Task: estimate the MACE-MPA-0 (machine-learned potential) result for Na2NbBiO6 (space group R3).
Answer: bulk modulus 67 GPa

Q: What does PET-OMAD-S (machine-learned potential) give for ScInN$_{2}$ (space group No. 156)?
A: The elastic constant C44 is 43.82 GPa.

Q: What does LDA give for CuAu-I-type Ga$_{2}$SbAs?
A: The bulk modulus is 61 GPa.

Measurements on NaF (Fm-3m) find a Poisson's ratio of 0.24 (cubic, polycrystal, 293 K), a longitudinal speed of sound of 5.666 km/s (isotropic speed), a transverse speed of sound of 3.34 km/s (rock salt, polycrystal) and a Debye temperature of 492 K (NaCl structure, from elastic constants, near 0 K).
Q: What does optB88-vdW give for villiaumite (sodium fluoride)?
A: The Poisson's ratio (Hill average) is 0.219, the longitudinal speed of sound in a polycrystal is 5.856 km/s, the transverse speed of sound in a polycrystal is 3.511 km/s and the elastic Debye temperature is 496.7 K.

Q: What does MACE-MPA-0 (machine-learned potential) give for YAl2BN4 (space group Cm, No. 8) (6 GPa)?
A: The volume is 9.7 Å³/atom.

Q: What does r²SCAN give for TiMg$_{2}$SiO$_{6}$ (space group No. 146) (under biaxial strain of -1.6% in the (10$\bar{1}$0) plane)?
A: The mean electron effective mass is 2.51 m_e.

Task: estimate the r2SCAN+D3(BJ) result for W2Mo2S3Se5 (space group Cm) (+2% biaxial strain in the (100) plane, other dimensions held).
Answer: calculated smallest direct gap 1.257 eV

Q: What does optB88-vdW give for Hg$_{4}$Te$_{3}$Se (space group No. 215)?
A: The calculated band gap is 0.00 eV.